Computed values

compound; space group; system; functional; remark; result; expt.
Pb5Se5Te; C2/m; -; HSE; -; density of states within about 0.4 eV of the Fermi level 0.443 states/eV per atom; -
Mg2Hg2ZnSe5; I-4m2; -; PET-MAD-S 1.6 (machine-learned potential); without LO-TO splitting; highest zone-center phonon frequency 324 cm⁻¹; -
ZrNbGe2; P-6m2; P = 5 GPa; r²SCAN; -; "density of states within about 0.2 eV of the Fermi level 0.493 states/eV per atom; mean Fermi velocity 5.491 10⁵ m/s"; -
Mo5Ru3Ni2; Cm; P = 2.5 GPa; r²SCAN+rVV10; -; theoretical band gap 0.00 eV; -
Cs2RbIrO6; Fm-3m; -; r²SCAN; -; volume 19.4 Å³ per atom; -
Pd5Ag2As; I4/mmm; -; GGA-PBEsol; -; density of states within about 0.2 eV of the Fermi level 0.499 states/eV per atom; -
UPtGa5; P4/mmm; -; HSE; "not the ground state; doubtful"; largest spin moment on one atom 1.901 μB; ordered moment 0.25 μB (tetragonal, for U)
FeCoPtNi; Pmmm; -; WC; -; net magnetic moment 1.38 μB per atom; FeCoPtNi (alloy, Fm-3m): saturation moment per atom 1.452 μB (50 K, isothermal magnetization)
Sc3Ru4Sb; R-3m; -; SevenNet-0 (machine-learned potential); -; bulk modulus 165 GPa; -
Zr7Ni6; R-3m; -; HSE; -; formation energy -0.26 eV per atom; -
Sb2Ga2Se3Te3; P2/m; +5.4% shear, axes [010] and [100]; r²SCAN+rVV10; -; density of states within about 0.2 eV of the Fermi level 0.326 states/eV per atom; -
Hf4TiS5Se5; P3m1; -1% biaxial strain parallel to (0001); rVV10; doubtful: the gap is so narrow that the bands may be crossed or inverted; theoretical band gap 0.02 eV; -
NbCr6Mo; P4/mmm; +1.12% shear strain between [100] and [001]; r²SCAN; -; "density of states within about 0.2 eV of the Fermi level 0.503 states/eV per atom; energy relative to the unstrained cell 0.461 meV/atom; shear stress 1.009 GPa"; -
Rb2AgF5; P4/mmm; -1.5% uniaxial strain along [100]; r²SCAN; -; "lattice constant c 4.372 Å; density 4.023 g/cm³; mean distance to the nearest neighbour 2.267 Å; shortest distance from Rb to its first shell of neighbours 2.947 Å; longest distance from Rb to its first shell of neighbours 3.040 Å; mean transverse strain 0.241 %"; -
Nb4Ru2NiAl9; P4mm; -; HSE12s; -; volume 15.0 Å³ per atom; -
NiCo2Ge2; P4/mbm; P = 5 GPa; r²SCAN; -; "lattice constant a 6.607 Å; lattice constant c 2.668 Å; density 9.178 g/cm³; mean distance to the nearest neighbour 2.346 Å; shortest distance from Co to its first shell of neighbours 2.311 Å; longest distance from Co to its first shell of neighbours 2.879 Å"; -